Computed values

According to HSE06 hybrid DFT, trigonal CaMg₂P₂ (No. 164) has a theoretical least direct gap of 3.20 eV.

According to HSE06 hybrid DFT, marcasite-type ruthenium diarsenide (No. 58) has a theoretical least direct gap of 1.59 eV, a theoretical band gap with spin-orbit coupling of 0.98 eV, a density of 8.41 g/cm³ and an energy above competing phases of -156 meV/atom. In the lab, RuAs2 (Pnnm) shows a band gap of 0.8 eV (powder, 300 K, optical reflectance) and a density of 8.364 g/cm³ (loellingite, 298 K).

At the HSE06 hybrid DFT level, scheelite-type europium(II) molybdate shows a theoretical least direct gap of 0.89 eV.

At the HSE06 hybrid DFT level, zinc-blende aluminium phosphide shows a theoretical least direct gap of 4.16 eV. Measurements on it find a smallest direct gap of 3.6 eV (cubic, 4.2 K, at Γ point).